DFT results

With SevenNet-l3i5 (machine-learned potential), we obtain for HfCrN$_{2}$ (P-6) an elastic constant C44 of 49.36 GPa, a Poisson's ratio (Hill average) of 0.397, a longitudinal speed of sound in a polycrystal of 5.257 km/s, a transverse speed of sound in a polycrystal of 2.171 km/s and an elastic Debye temperature of 328.4 K.

Calculations on TiIrCo$_{2}$ (P4/mmm) (+1% biaxial strain in the (110) plane) with DFT-r2SCAN yield a volume of 12.5 Å³/atom.

Calculations on InGaAl2Sb4 (Pmm2) with DFT-PBE yield a computed smallest direct gap of 0.559 eV.

Calculations on LaYH$_{6}$O$_{6}$ (P-6) with DFT-PBEsol yield a computed band gap of 3.70 eV.

With PET-MAD-S 1.6 (machine-learned potential), we obtain for B1 carborundum an energy relative to the Cm structure of -179.3 meV/atom.

Calculations on alpha-quartz silicon(IV) oxide (-1.5% biaxial strain in the (0001) plane, other dimensions held) with PET-OMat-S (machine-learned potential) yield an energy relative to the unstrained cell of 1.910 meV/atom and a mean in-plane stress, positive in tension of -1.574 GPa.

Calculations on Ir$_{2}$Co$_{3}$AgAl$_{6}$ (P-3m1) with PET-OMat-S (machine-learned potential) (remark: without LO-TO splitting) yield a top optical phonon of 335 cm-1.

In the lab, CdCr2S4 (Fd-3m) shows a highest zone-centre phonon of 396 cm⁻¹ (cubic spinel, single crystal, Raman scattering). With MACE-MPA-0 (machine-learned potential), we obtain for spinel CdCr2S4 (Fd-3m) (remark: without LO-TO splitting) a top optical phonon of 351 cm-1.

With DFT-PBEsol, we obtain for BaNiSe$_{2}$ (R-3m) (+2% biaxial strain in the (0001) plane) a net moment of 0.00 μB/atom.

Calculations on In$_{4}$GaP$_{2}$As$_{3}$ (Imm2) (+2% biaxial strain in the (100) plane) with DFT-PBE yield a longest distance from In to its first shell of neighbours of 2.695 Å and a strain normal to the (100) plane of -1.149 %.

With PBE+D3, we obtain for Sb$_{2}$Se$_{2}$Te (R-3m) (+3% biaxial strain in the (0001) plane, other dimensions held) an energy relative to the unstrained cell of 16.09 meV/atom and a mean in-plane stress, positive in tension of 2.782 GPa.

Calculations on HfTiC2 (R-3m) with DFT-PBE yield a volume of 11.4 Å³/atom.

Calculations on hexagonal close-packed titanium with PBEsol+SOC yield a density of states within about 0.2 eV of the Fermi level of 1.057 states/eV per atom and a mean Fermi velocity of 2.760 10⁵ m/s.

Experimentally, HfN (Fm-3m) has a shear modulus of 141 GPa (isotropic average), a Young's modulus of 411 GPa (rock salt), a C11 of 679 GPa (rock salt) and a C12 of 119 GPa (295 K, neutron scattering). With DFT-PBE, we obtain for rocksalt hafnium(III) nitride a density of states within about 0.2 eV of the Fermi level of 0.312 states/eV per atom, a mean Fermi velocity of 10.64 10⁵ m/s, a shear modulus (Hill average) of 156.8 GPa, a Young's modulus (Hill average) of 394.6 GPa, an elastic constant C11 of 594.0 GPa and an elastic constant C12 of 110.6 GPa.

Calculations on Mo$_{3}$Nb$_{3}$Al$_{2}$C$_{4}$ (P-3m1) (-1% uniaxial strain along [11-20]) with DFT-PBE yield a density of states within about 0.4 eV of the Fermi level of 0.493 states/eV per atom, an energy relative to the unstrained cell of 1.394 meV/atom and a uniaxial stress, positive in tension of -3.368 GPa.

Calculations on K$_{5}$AuPBi (P6$_{3}$mc) with PET-MAD-S 1.6+D3(BJ) (machine-learned potential) yield an energy of formation of -0.52 eV/atom.